First-principles data

| Compound | Symmetry | Case | Method | Remark | Incompressibility [GPa] | measured |
|---|---|---|---|---|---|---|
| rock-salt LaS | Fm-3m | - | LDA | - | 97 | bulk modulus 89 GPa (powder, synchrotron X-ray diffraction in a diamond anvil cell) |
| iron (Fe) | Fm$\bar{3}$m | - | r2SCAN | doubtful | 315 | Fe (Im-3m): bulk modulus 168.3 GPa (isothermal) |
| Ti3C2Si | P63/mmc | - | r2SCAN | - | 192 | bulk modulus 206 GPa (MAX phase) |
| MoSiC$_2$ | P3m1 | - | PET-MAD-S 1.6 (machine-learned potential) | - | 214 | - |
| γ-gallium selenide | - | - | PET-MAD-S 1.6+D3(BJ) (machine-learned potential) | - | 33 | GaSe (P-6m2): bulk modulus 34 GPa (give or take 2, by compression) |
| PbCdI4 | P3m1 | - | PET-OMAD-S+D3(BJ) (machine-learned potential) | - | 21 | - |
| InF3 | Pm-3m | on the lattice of ScF3 | PET-MAD-S 1.6 (machine-learned potential) | - | 139 | - |
| hexagonal zinc sulfide | - | - | SevenNet-0 (machine-learned potential) | - | 70 | bulk modulus 80 GPa (energy-dispersive x-ray diffraction in a diamond anvil cell) |
| TaPV$_2$O$_{10}$ | P4 | - | SevenNet-l3i5 (machine-learned potential) | - | 27 | - |
| TiCo | Pm$\bar{3}$m | on the lattice of CoFe | EAM (force field) | - | 349 | unstrained TiCo (Pm-3m): bulk modulus 154 GPa |
| L12 TiPt3 | Pm-3m | - | SevenNet-l3i5 (machine-learned potential) | - | 236 | - |
| V$_2$Ti$_3$N$_5$ | Immm | - | PET-MAD-S 1.6 (machine-learned potential) | - | 277 | - |